First-principles data

Within rev-vdW-DF2, the point defect Bi$_{\mathrm{i}}$ (q = 0) in Bi$_{8}$Pd$_{3}$Pt (space group R$\bar{3}$, no. 148) (relative to the pure elements, supercell of 24 atoms) (remark: doubtful: it includes the strain energy of another functional's geometry) is found to have a defect formation energy of 2.35 eV.
the Ga$_{3}$PAs$_{2}$(110) surface (space group C222$_{1}$, no. 20) (slab thickness = 10.6 Å) was studied in HISS+SOC, where its electron affinity (EA) equals 3.76 eV.
Au6AgIn3 (space group P21/m) was studied in MS0, where its N(E) within ~0.4 eV of E$_{F}$ equals 0.294 states/eV per atom.
dibismuth tetroxide (space group C2/c, no. 15) was studied in r²SCAN, where its unit-cell parameter a equals 12.42 Å, its cell length b equals 5.164 Å, its lattice parameter c equals 5.605 Å, its density ρ equals 9.336 g/cm3, its average nearest-neighbor distance equals 2.109 Å and its lattice parameter β (conventional cell) equals 107.5 deg. As measured, it has a = 12.367, b = 5.118, c = 5.567 Å (powder diffraction, on the paper's own axes).